monoclinic Sb$_{3}$AsO$_{6}$ in P2$_{1}$, No. 4 / Meep, on r²SCAN+rVV10 with the gap of HSE06 / wire-grid polarisation extinction ratio for 193 nm light 41.5 dB / wire-grid polarizer transmittance at 193 nm 27 %
PbGaSbO6 in P42nm, temperature: 300, bands: hse06, carriers: electrons, doping: 19 / phonons at Γ and the response to a field (r²SCAN) / total (electronic + ionic) dielectric constant passed to AMSET 14.3 / polar phonon effective energy ħω_eff 60 meV
orthorhombic CSe$_{2}$ in Cmce, No. 64 / Boltzmann transport at a constant relaxation time (r²SCAN's bands fitted to HSE06's, with spin-orbit coupling) / inertial (conductivity) effective mass at 10²¹ holes/cm³ and 600 K 1.35 m_e / Seebeck coefficient at 600 K and a hole concentration of 10²¹ cm⁻³ in the constant relaxation time approximation 104 μV/K / thermoelectric power factor (PF) anisotropy ratio, best/worst axis, with electron doping optimized for the best axis (T = 600 K) 6.4 / p-type PF_best/PF_worst at 600 K and the optimal doping for the best axis 2.6 / n-type Fermi surface complexity factor N$_{v}$*K* (10²¹ cm⁻³, 600 K) 1.9 / hole complexity factor at 600 K and p = 10²¹ cm⁻³ 1.6
rhombohedral YBi$_{2}$AlO$_{6}$ in R3, No. 146 / DFT-r2SCAN / bulk modulus B 90 GPa
monoclinic Li$_{2}$SnS$_{3}$ in C2/m, No. 12, (001) facet / r²SCAN+rVV10 / surface energy 0.6 J/m2
orthorhombic Cu$_{3}$VO$_{4}$ in Pnma, No. 62, temperature: 300 / Boltzmann equation in PET-MAD, on a structure that the potential relaxed and DFT didn't / average phonon linewidth-to-frequency ratio at 300 K from the Boltzmann transport equation with a machine-learned interatomic potential 13.67 %
MgGeTeO6 in P42nm, temperature: 300 / DFT-HSE06 / highest principal lattice thermal conductivity at 300 K from the Peierls–Boltzmann equation with the HSE06 hybrid functional 27.07 W m⁻¹ K⁻¹ / κ$_{L}$,avg (300 K, isotopically pure, BTE, HSE06) 24.52 W m⁻¹ K⁻¹ / 4ph share of the total scattering rate of heat-carrying phonons at 300 K (HSE06 phonon BTE) 2.2 % / phonon mean free path at which the normalized cumulative κ$_{L}$ reaches 0.5 (BTE with HSE06, T = 300 K) 94.0 nm / lattice contribution to the a-axis thermal conductivity at 300 K (HSE06 + BTE) 22.06 W m⁻¹ K⁻¹ / κ$_{lat}$ along the b axis at 300 K from the phonon Boltzmann equation in HSE06 22.06 W m⁻¹ K⁻¹
rhombohedral MgHfS$_{3}$ in R$\bar{3}$, No. 148, (0001) facet / DFT-r2SCAN / ionization potential (IP) 7.1 eV
orthorhombic Nb$_{3}$Ga in Cmcm, No. 63 / DFT-PBEsol / bulk modulus B 178 GPa; vs experimental value: Nb3Ga (Pm-3n): bulk modulus 198 GPa (powder)
monoclinic As$_{2}$Te$_{2}$Se in P2$_{1}$/c, No. 14 / r²SCAN+rVV10 / calculated bandgap 0.6 eV; vs experimental value: As2Te2Se (amorphous): optical gap 0.89 eV (optical absorption edge)
orthorhombic BiInO$_{2}$ in Cmcm, No. 63 / r²SCAN+rVV10, with independent particles / extinction coefficient k of the film at 193 nm 1.02 / refractive index n of the film at 193 nm 1.50
tetragonal AgZnAuSiTe$_{4}$ in I$\bar{4}$, No. 82 / r²SCAN+rVV10 / calculated bandgap 0.7 eV
orthorhombic MgPtGe in Pnma, No. 62, (110) facet / DFT-r2SCAN / surface energy 1.1 J/m2
tetragonal ScTiGaAl$_{5}$ in P4/mmm, No. 123, spin-orbit: if heavy / DFT-r2SCAN / electrical resistivity due to phonon scattering at 300 K in the direction of highest conductivity (r²SCAN plus any spin-orbit coupling correction) 11.62 μΩ·cm / resistivity anisotropy ρ$_{max}$/ρ$_{min}$ (r2SCAN, with any spin-orbit correction) 1.09 / Ziman resistivity ρ$_{e}$-ph at T = 77 K 1.11 μΩ·cm / relative increase in electron-phonon resistivity with temperature at 300 K in r²SCAN (spin-orbit correction included, if any) 0.400 % per K / Drude momentum relaxation time of electrons at 300 K in r2SCAN, with any spin-orbit coupling correction included 14.8 fs / Drude plasma frequency from r2SCAN, SOC-corrected where applicable 5.18 eV
rhombohedral CaMgN$_{2}$ in R$\bar{3}$m, No. 166 / DFT-r2SCAN / largest atomic magnetic moment 0.35 μB / net magnetization 0.00 T / energy of the lowest non-ferromagnetic order relative to the ferromagnetic state -25 meV per magnetic atom
cubic LaBi in Fm$\bar{3}$m, No. 225 / r²SCAN+rVV10 / net magnetic moment μ 0.0 Bohr magnetons per atom